Simulation summary

compound, space group, system, experiment, functional, volume [Å³/atom]
GeTiY, P4/nmm, -, volume = 20.85 Å³/atom (diffraction), HSE06, 20.9
ordered Na0.5K0.5Se0.5S0.5, P3m1, -, -, WC, 27.9
Mg2CdTeO6, R3, -, -, r2SCAN-L, 11.5
β-Br3Ti, -, at 1 GPa, Br3Ti (R-3) at ambient pressure: volume = 28.21 Å³/atom (diffraction), r2SCAN+D3(BJ), 26.4
AsKNaRb, F-43m, -, -, AM05, 34.3
ordered K0.5Na0.5InSi, P4mm, -, -, r²SCAN, 26.7
InSnSb, F-43m, -, -, LDA, 30.5
Ti2WSi6, C222, -, -, PBEsol, 13.6
Mg2Si2Y, P4/mmm, ε_biax = +1.6% in the (001) plane, -, PET-OMAD-S (machine-learned potential), 20.2
ordered In0.25Al0.75Se, P63mc, -, -, rVV10, 26.8
Ga3AlAs4, P3m1, -, -, PET-OMAD-S (machine-learned potential), 22.8
MgO4W, I41/a, -, MgO4W (P2/c): volume = 10.98 Å³/atom (diffraction), LDA, 10.4